PET-OMat-S (machine-learned potential) predicts that NbAs [I41md] has a volume of 18 Å³/atom. As measured, it has a volume of 17.39 Å³/atom (diffraction).